Q: What does PBEsol give for S1 V1 (space group I41md, #109) (on the lattice of NbS)?
A: The B0 is 82 GPa.

Task: estimate the rVV10 result for C6H6N2O2Te (space group P-1, #2) (+2% biaxial strain in the (001) plane).
Answer: mean atomic volume 11.7 Å³/atom

Q: What does BEEF-vdW give for CdSiBr6 (space group R-3)?
A: The enthalpy of formation is -0.74 eV per atom.

Task: estimate the r²SCAN result for Co1 Ni1 Ru1 (space group P3m1, #156).
Answer: single-crystal elastic constant C13 144.6 GPa, single-crystal elastic constant C33 414.5 GPa, single-crystal elastic constant C44 98.33 GPa, max. atomic spin moment ms 2.048 Bohr magnetons, Poisson's ratio (Hill) 0.297 and aggregate compressional wave velocity VP 6.231 km s⁻¹

Task: estimate the r²SCAN result for Mg4MnCd3S4Te4 (space group Cm) (+4.5% uniaxial strain along [010]).
Answer: total magnetic moment per atom 0.31 μB per atom

Task: estimate the SevenNet-l3i5 (machine-learned potential) result for Ca4 Hg1 Pb2 (space group R-3m, #166) (remark: without LO-TO splitting).
Answer: highest phonon wavenumber at q = 0 (without LO–TO splitting) 145 cm⁻¹

Q: What does r²SCAN give for Cd7 Sn2 (space group P-31m, #162)?
A: The computed Eg is 0.00 eV.

Q: What does PBEsol give for Li4 Nb4 O7 S1 (space group Cm, #8) (+2.25% biaxial strain in the (001) plane) (remark: doubtful)?
A: The electron effective mass m* is 2.85 m₀.

Task: estimate the r²SCAN result for TiFeNi2 (space group I4/mmm) (on the lattice of TiFePt2) (remark: doubtful).
Answer: DOS near EF (about ±0.2 eV) 0.721 states/eV per atom, mean Fermi speed 3.243 10⁵ m/s, spin polarization near EF -29.55 %, modulus of rigidity (Hill average) 45.03 GPa, Young's modulus E in the Hill approximation 109.3 GPa and single-crystal elastic constant C11 94.69 GPa

Q: What does HLE17 give for Cd5 Mg1 S1 Se5 (space group P3m1, #156)?
A: The mh* (harmonic average over directions) is 0.513 m₀.

Q: What does r²SCAN give for Cu2 Mn1 Pt1 (space group P4/mmm, #123) (at 10 GPa) (remark: doubtful: differences from other cells or methods may come from unequal k-meshes, smearings or other settings)?
A: The local orbital moment on the most magnetic species is 0.012 Bohr magnetons.

Q: What does PBEsol give for Cu1 Ge1 Yb1 (space group P63/mmc, #194)?
A: The mean atomic volume is 17.6 Å³/atom.
In the lab, Cu1 Ge1 Yb1 (P63mc) shows a volume of 18.04 Å³/atom (diffraction).